PtTe2 in C2/m by rVV10 -> cell volume per atom 28.2 Å3/atom [measured: PtTe2 (P-3m1): volume = 24.43 Å³/atom (diffraction)]
ordered GaSb₀.₅As₀.₅ in Cmmm by CHGNet 0.3.0 (machine-learned potential) -> cell volume per atom 28.0 Å3/atom
Cu₆NiCo₃Pt₂ in Cm by MACE-MPA-0 (machine-learned potential) -> cell volume per atom 12.4 Å3/atom
MgZn4S4Te in R3m by PBEsol+D3(BJ) -> cell volume per atom 21.4 Å3/atom